Simulation summary

cubic Nb3Se (space group Pm-3n, No. 223), on the lattice of Nb3Te / MS-B86bl / DOS within ~0.2 eV of E_F 0.552 states/eV per atom
cubic IrIn4 (space group Im-3m, No. 229), on the lattice of CoIn4 / MS0 / DOS within ~0.2 eV of E_F 0.733 states/eV per atom
Ni6Ga2In (space group C2/m) / WC / DOS within ~0.2 eV of E_F 0.824 states/eV per atom
hexagonal chromium disilicide, -1.5% biaxial strain in the (0001) plane / PBEsol / average volume per atom 11.3 Å3/atom [experiment: unstrained CrSi2 (P6422): volume = 12.02 Å³/atom (diffraction)]